Computed values

At the SevenNet-l3i5 (machine-learned potential) level, WMo3Si8 in C2/m shows a mean atomic volume of 14 Å3/atom.
According to PET-OMAD-S+D3(BJ) (machine-learned potential), YGa2AlN4 in Pm has a mean atomic volume of 12 Å3/atom.
According to PBE+D3(BJ), ScSb3Se2Te4 in Pm has a mean atomic volume of 29 Å3/atom.
According to DFT-PBEsol, ZrHf4N5 in Immm (+1% (001) biaxial strain) has a mean atomic volume of 12 Å3/atom.
At the DFT-PBEsol level, Sr3AsSb in Pm-3m (at a pressure of 2 GPa) shows a mean atomic volume of 36 Å3/atom.
At the optB88-vdW level, zinc-blende iron mononitride in F-43m (uniaxially strained by -0.8% along [110]) shows a mean atomic volume of 9 Å3/atom. When unstrained FeN (F-43m) is measured, the volume is 9.99 Å³/atom (diffraction).
According to DFT (LDA), AlGa3In2As6 in P3m1 (+1% (0001) biaxial strain) has a mean atomic volume of 24 Å3/atom.
At the DFT-PBE level, PdAu in R-3m (-1.2% uniaxial strain along [1-100]) shows a mean atomic volume of 17 Å3/atom.
At the PET-MAD-S 1.6+D3(BJ) (machine-learned potential) level, GaIn3Se2S2 in P3m1 (at a pressure of 3 GPa) shows a mean atomic volume of 25 Å3/atom.
At the SevenNet-0 (machine-learned potential) level, lanthanum lutetium oxide in P3m1 (-2.4% (0001) biaxial strain) shows a mean atomic volume of 14 Å3/atom.
According to DFT-PBEsol, Sn2PbBaO6 in I4mm has a mean atomic volume of 14 Å3/atom.
At the GFN1-xTB (tight binding) level, Cu4Cl3Br in P3m1 (uniaxially strained by +2.4% along [1-100]) shows a mean atomic volume of 22 Å3/atom.
According to CHGNet 0.3.0 (machine-learned potential), NaSbSTe in Pmm2 (at a pressure of 4 GPa) has a mean atomic volume of 24 Å3/atom.
At the DFT-PBE level, NiCoTiSi6 in I4mm (uniaxially strained by +3% along [100]) shows a mean atomic volume of 14 Å3/atom.
At the PBEsol+D3(BJ) level, Cs2O in P63/mmc (remark: doubtful: it relaxed to a cell whose proportions differ from the given one's by over 8%) shows a mean atomic volume of 27 Å3/atom. As measured, Cs2O (R-3m) has a volume of 33.10 Å³/atom (diffraction).
At the DFT-PBEsol level, NbP in P-6m2 (+1.5% biaxial strain in the (0001) plane) shows a mean atomic volume of 16 Å3/atom.
At the DFT-PBEsol level, GaSc2PAs2 in P-6m2 shows a mean atomic volume of 25 Å3/atom.
According to DFT-PBE, Ti2LuNaO6 in Amm2 (at a pressure of 7.5 GPa) has a mean atomic volume of 11 Å3/atom.
At the MACE-MPA-0 (machine-learned potential) level, Al3GaEu2 in R-3m shows a mean atomic volume of 22 Å3/atom.
According to GFN1-xTB (tight binding), Ga3AlO6 in R3 has a mean atomic volume of 10 Å3/atom.
According to DFT-r2SCAN, Cd6Mg2S3Se5 in Cm has a mean atomic volume of 27 Å3/atom.
According to PET-OMat-S (machine-learned potential), InGa6YN8 in C2/m (at a pressure of 12 GPa) has a mean atomic volume of 10 Å3/atom.
According to GFN1-xTB (tight binding), Ge3Si in C2/m (-2% (001) biaxial strain) has a mean atomic volume of 23 Å3/atom.
According to DFT-PBEsol, Pd3Na in I4/mmm (+1% (001) biaxial strain) has a mean atomic volume of 15 Å3/atom.